DFT results

orthorhombic intermetallic Li3Pt6Al (Cmmm), (151) surface by r²SCAN -> WF 4.59 eV
rhombohedral ZnGeSb2 (R3m) by r2SCAN+D4 -> enthalpy of formation 0.01 eV atom⁻¹
Hf3W2Tc4Zn (R3m) by r²SCAN -> shear modulus 54 GPa, elastic modulus 148 GPa
CuScO (R3) by r²SCAN -> volume per atom 13.2 Å^3/atom
rhombohedral Ca4VO5 (calcium vanadium oxide) (R-3m) by r²SCAN -> computed band gap E_g 1.30 eV
ZrFeRu2B2 (P-6m2) by r²SCAN -> computed band gap E_g 0.00 eV
orthorhombic intermetallic FeNi2 (Cmmm) by r²SCAN -> largest local moment 3.07 μ_B, μ_0M_s 1.56 T, magnitude of the spin polarization at the Fermi level 65 %, energy advantage of parallel spin alignment over the best alternative arrangement 80 meV per magnetic atom [experiment: FeNi2 (alloy, Fm-3m): saturation moment per atom = 1.444 μB (2 K, SQUID)]
hexagonal NbNi2As3 (niobium nickel arsenide) (P6_3/mmc) by r2SCAN+rVV10 -> crystallographic density D_x 7.88 g/cm^3, energy relative to competing phases 109 meV per atom, cohesive energy E_c 4.67 eV atom⁻¹, DOS at the Fermi level 0.29 per eV per atom
CuMgO2 (C2/m) by r2SCAN+U -> volume per atom 9.7 Å^3/atom
rhombohedral Ir4Si3 (iridium silicide) (R-3m) by r²SCAN -> enthalpy of formation -0.66 eV atom⁻¹
monoclinic Ta4SnAs5 (tantalum tin arsenide) (C2/m) by r2SCAN+rVV10 -> crystallographic density D_x 10.82 g/cm^3, energy relative to competing phases 44 meV per atom, cohesive energy E_c 5.73 eV atom⁻¹, DOS at the Fermi level 0.20 per eV per atom
Ti2AlN (P63/mmc), (10-11) surface by r²SCAN -> surface energy per unit area 2.09 J/m²